HfZrSnGeO<sub>8</sub> (Pm) (uniaxial strain ∥ [001]: -0.5%) was studied in PBEsol, where its volume equals 11.7 Å³ per atom. vanadium tungsten tantalum oxide (VW<sub>2</sub>TaO<sub>8</sub>) (Cmm2) was studied in PBEsol, where its volume equals 10.9 Å³ per atom. Within PET-OMAD-S (machine-learned potential), Ag<sub>3</sub>AsS<sub>3</sub> (silver thioarsenite) (R3c) is found to have a volume of 20.4 Å³ per atom. Measurements on it find a volume of 21.03 Å³/atom (300 K, diffraction). Within r²SCAN, TiO<sub>2</sub> (titania) (C2/c) is found to have a volume of 16.1 Å³ per atom. As measured, TiO2 (P42/mnm) has a volume of 10.41 Å³/atom (diffraction). MgZn3O4 (P3m1) (+1% biaxial strain in the (0001) plane) was studied in LDA, where its volume equals 11.7 Å³ per atom. Within MACE-MPA-0 (machine-learned potential), yttrium gallium oxide (YGaO<sub>3</sub>) (R32) is found to have a volume of 12.5 Å³ per atom. titanium germanide (TiGe) (F-43m) (under 4 GPa) was studied in PBEsol, where its volume equals 22.6 Å³ per atom. Within PET-OMat-S (machine-learned potential), Cd<sub>3</sub>Y<sub>2</sub>In<sub>3</sub> intermetallic (P-6m2) is found to have a volume of 27.9 Å³ per atom.